Simulation summary

When Sc3Pt2AuIn3 [P-62m] is calculated with r2SCAN, the calculated energy gap is 0.00 eV.

We ran r2SCANh on B5C2N5 [Amm2] and found that its calculated energy gap is 2.44 eV.

When CuCs2P [Cmcm] is calculated with HSE06, the calculated energy gap is 1.67 eV.

We ran HSE06 on Cs2PbSnI6 [P-3m1] and found that its calculated energy gap is 2.66 eV. Measurements on Cs2PbSnI6 (alloy, Pnma) find a band gap of 1.35 eV (film, optical absorption onset).

When MoCaKF5 [Pmmm] is calculated with HSE06, the calculated energy gap is 2.46 eV.

When ZnTl2SiSe4 [I-4] is calculated with r2SCAN+rVV10, the calculated energy gap is 2.04 eV.

When InTlS2 [I-42d] is calculated with r2SCANh, the calculated energy gap is 2.95 eV. In experiments on InTlS2 (C2/c), the band gap is 2.2 eV (indirect).

We ran r2SCAN+U on Co2MnO4 [Fd-3m] and found that its calculated energy gap is 2.08 eV.

We ran HSE06 on InTeCl [Pnnm] and found that its calculated energy gap is 2.57 eV.

We ran r2SCANh on NaNO2 [Imm2] and found that its calculated energy gap is 3.93 eV. When NaNO2 (Imm2) is measured, the optical gap is 3.14 eV (293.15 K, optical absorption edge).

When TlAuI2 [R-3m] is calculated with HSE06, the calculated energy gap is 3.63 eV.

We ran HSE06 on Li5P3O4N4 [P1] and found that its calculated energy gap is 7.19 eV.

We ran r2SCAN on LuSc2Hf6 [Cm] and found that its calculated energy gap is 0.00 eV.

We ran PBE on NbCrO4 [I41md] and found that its calculated energy gap is 1.09 eV. As measured, NbCrO4 (alloy, P42/mnm) has a band gap of 2.39 eV (UV-vis diffuse reflectance).

When ordered Sr1.5Ca0.5Sn [P42/mcm] is calculated with HSE06, the calculated energy gap is 0.86 eV.

When ordered CsHg0.5Zn0.5F3 [Fm-3m] is calculated with HSE06, the calculated energy gap is 3.80 eV.